At the DFT (r2SCAN) level, CaYAl [P6_3/mmc, no. 194] shows an average volume per atom of 27.5 A^3/atom.

According to DFT (r2SCAN), NaAl(CN2)2 [Pbcn, no. 60] has an average volume per atom of 10.9 A^3/atom.

According to DFT (r2SCAN), Ag3Zn [Pmmn, no. 59] has an average volume per atom of 16.4 A^3/atom.

According to DFT (r2SCAN), WTe3O12 [P2, no. 3] has an average volume per atom of 13.3 A^3/atom.

According to r²SCAN+rVV10, C5H4NI [Fdd2, no. 43] has an average volume per atom of 12.7 A^3/atom. Measurements on C5H4NI (Fdd2) find a volume of 13.40 Å³/atom (143 K, diffraction).

At the DFT (r2SCAN) level, Sc3Ir2Sn3 [P-62m, no. 189] shows an average volume per atom of 19.8 A^3/atom.

According to r²SCAN+rVV10, Rb3K3SrI8 [R-3m] has an average volume per atom of 48.2 A^3/atom.

At the r²SCAN+U+rVV10 level, CsRbMn2Cl6 [P63/mmc] shows an average volume per atom of 26.7 A^3/atom.

At the r²SCAN+U level, UPu4O10 [I4/m] shows an average volume per atom of 13.3 A^3/atom.

At the r²SCAN+rVV10 level, C15H10ClNO4S [P-1, no. 2] shows an average volume per atom of 10.4 A^3/atom.

At the DFT (r2SCAN) level, LiMgCl3 [C2/m, no. 12] shows an average volume per atom of 20.5 A^3/atom.

According to DFT (r2SCAN), GdDyCu2O2S2 [P4mm, no. 99] has an average volume per atom of 15.2 A^3/atom.

According to DFT (r2SCAN), Zr6Co2In [Immm, no. 71] has an average volume per atom of 20.4 A^3/atom.

At the DFT (r2SCAN) level, Sr2Rh4Ge3Sb [P-4m2, no. 115] shows an average volume per atom of 19.5 A^3/atom.

At the DFT (r2SCAN) level, NpIn3 [Pm-3m] shows an average volume per atom of 24.9 A^3/atom.

According to DFT (r2SCAN), ScRhCuIn [F-43m] has an average volume per atom of 16.4 A^3/atom.

At the DFT (r2SCAN) level, Sr2AuN [R3m, no. 160] shows an average volume per atom of 24.2 A^3/atom. Experimentally, Sr2AuN (Cmcm) has a volume of 23.61 Å³/atom (diffraction).

At the r²SCAN+rVV10 level, Ta2TeSe2 [C2/m, no. 12] shows an average volume per atom of 23.4 A^3/atom.

At the DFT (r2SCAN) level, CaAuZn2Si [I4mm, no. 107] shows an average volume per atom of 18.7 A^3/atom.

According to DFT (r2SCAN), Y3Ag2Zn2 [C2/m, no. 12] has an average volume per atom of 22.3 A^3/atom.

At the DFT (r2SCAN) level, SrPt12B6 [R-3m] shows an average volume per atom of 14.8 A^3/atom.

According to DFT (r2SCAN), TiVCoAl [F-43m, no. 216] has an average volume per atom of 13.6 A^3/atom.

According to DFT (r2SCAN), Mn2Co2Ir2GaSi [P-4m2, no. 115] has an average volume per atom of 12.6 A^3/atom.

At the DFT (r2SCAN) level, Mn3CAs [Cmcm, no. 63] shows an average volume per atom of 12.3 A^3/atom.